[r2SCAN+rVV10 with independent particles and HSE06's gap, where absorption reaches 1 per μm] NbLiK2Se4 (space group Fddd, orthorhombic): photon energy at which absorption reaches 1 per μm = 2.72 eV
[r2SCAN, from the optical spectrum] Pt2InGa (space group Pmmn), wavelength: 1200, thickness: 10: plasma energy of the free electrons = 6.30 eV
[DFT-HSE06] orthorhombic lithium indium sulfide: computed least direct gap = 3.32 eV; vs observed: band gap = 3.57 eV (orthorhombic wurtzite-type (beta-NaFeO2 type), single crystal, 300 K, optical absorption edge)
[DFT-r2SCAN] Pt3Li2Ge (space group P4332, cubic): formation energy = -0.61 eV per atom
[DFT-r2SCAN] PbMg2GeP4 (space group I-4, tetragonal): volume = 24.2 Å³ per atom
[DFT-r2SCAN] LuSeO3F (space group P-1, triclinic): formation energy = -2.54 eV per atom
[DFT-r2SCAN] InLiGe2O6 (space group C2/c, monoclinic): magnetic moment = 0.00 μB per atom
[DFT-r2SCAN] ZrMoO5 (space group C2/c), (100) surface: surface energy = 0.49 J/m²
[DFT-r2SCAN] Mn12Ge5 (space group R32, rhombohedral): volume = 14.7 Å³ per atom
[anisotropic Eliashberg theory in PBEsol] Ag3SiS4 (space group I-42m, tetragonal): superconducting temperature by anisotropic Eliashberg theory = 4.0 K
[DFT-r2SCAN] Co3Fe3Si2 (space group R3m, rhombohedral), (0001) facet: surface energy = 2.79 J/m²
[DD-RSH-CAM with spin-orbit coupling] InLaS3 (space group Pnma, orthorhombic): computed excess of the least direct gap over the band gap by DD-RSH-CAM = 0.23 eV
[r2SCAN, for the best-conducting or the mean polarisation] NbTe5 (space group Cmcm, orthorhombic) (remark: above a zero of ε1 at 1.41 eV that is too damped to count): energy of the lowest plasmon for the best-conducting or the mean polarisation = 17.85 eV
[DFT-r2SCAN] Pt3La2Si5 (space group Ibam, orthorhombic): density = 9.22 g/cm³, energy above competing phases = -28 meV/atom, cohesive energy = 5.89 eV/atom, states at Fermi level = 0.27 per eV per atom
[DFT-r2SCAN] zeta-Mn2N (space group Pbcn): computed band gap = 0.00 eV
[r2SCAN+rVV10] In2Zn5Te8 (space group I-4m2, tetragonal), (3 0 1) facet (remark: may be polar): surface energy = 0.49 J/m²
[BSE on r2SCAN] BeHgS2 (space group I-42d, tetragonal): linear dichroism of the S K edge = 0.07 Mb, depth of the S K edge's first peak under the conduction band by the Bethe-Salpeter equation = 0.1 eV
[DFT-r2SCAN] InCuLa2S5 (space group Pnma, orthorhombic), (0 0 1) facet: ionization energy = 5.22 eV
[DFT-r2SCAN] Ho4S3 (space group R-3m, rhombohedral), (01-18) facet: work function = 2.55 eV
[DFT-r2SCAN] AlLa3O (space group Pm-3m, cubic): width of the hyperbolic range of photon energy = 0.00 eV, chroma C* = 3, lightness L* = 82.5, redness a* = 3, yellowness b* = 0.0, least plasma energy over polarisations = 3.85 eV
[DFT-r2SCAN] GaVO4 (gallium orthovanadate) (space group I-4, tetragonal): computed band gap = 3.74 eV
[DFT-r2SCAN] Al2ZnAu2 (space group P-3m1, trigonal), (0001) facet: work function = 4.26 eV
[DFT-r2SCAN] cubic Laves phase yttrium dialuminide: volume = 20.2 Å³ per atom
[DFT-r2SCAN] GaCdBO4 (space group I-4, tetragonal): volume = 11.7 Å³ per atom
[DFT-r2SCAN] ZnMg2P2 (space group P3m1, trigonal), (10-11) facet: surface energy = 0.60 J/m²
[DFT-r2SCAN] Ga3ZnZr4 (space group Imm2, orthorhombic): volume = 19.2 Å³ per atom
[G0W0@r2SCAN (with r2SCAN's spin-orbit coupling added)] Au2CdGeS4 (space group Pna21, orthorhombic): computed least direct gap by G0W0 with spin-orbit coupling = 3.15 eV, computed excess of the least direct gap over the band gap by G0W0 with spin-orbit coupling = 0.10 eV
[DFT-HSE06] Mg2InSbO6 (space group R3): volume = 11.2 Å³ per atom
[r2SCAN+D4, with independent particles] Bi2Sb2Se3 (space group R-3m, rhombohedral): film's extinction coefficient k at 193 nm = 1.58, film's refractive index n at 193 nm = 0.82
[Boltzmann equation in PET-MAD, on a structure that the potential relaxed and DFT didn't] Ga2Mg3S6 (space group R3, rhombohedral), temperature: 300: mean lattice thermal conductivity at 300 K by the Boltzmann equation in a learned potential = 6.74 W/(m K), lattice thermal conductivity in its best direction at 300 K by the Boltzmann equation in a learned potential = 6.77 W/(m K), lattice thermal conductivity in its worst direction at 300 K by the Boltzmann equation in a learned potential = 6.72 W/(m K), ratio of the best direction's lattice thermal conductivity to the worst's at 300 K by the Boltzmann equation in a learned potential = 1.01, mean lattice thermal conductivity with one isotope of each element at 300 K by the Boltzmann equation in a learned potential = 6.81 W/(m K), mean width of the phonons, as a share of their frequency, at 300 K by the Boltzmann equation in a learned potential = 1.19 %
[DFT-HSE06] BiRb3O3 (space group P213, cubic): volume = 25.0 Å³ per atom
[Boltzmann equation in r2SCAN] GeSi3O8 (space group P3221, trigonal): share of the lattice thermal conductivity that is tunnelling between modes at 300 K by the Boltzmann equation in r2SCAN = 14.25 %, ratio of the best direction's lattice thermal conductivity to the worst's at 300 K by the Boltzmann equation in r2SCAN = 2.25, lattice thermal conductivity in its worst direction at 300 K by the Boltzmann equation in r2SCAN = 3.08 W/(m K), mean width of the phonons, as a share of their frequency, at 300 K by the Boltzmann equation in r2SCAN = 1.71 %, mean lattice thermal conductivity in r2SCAN at 300 K = 4.36 W/(m K)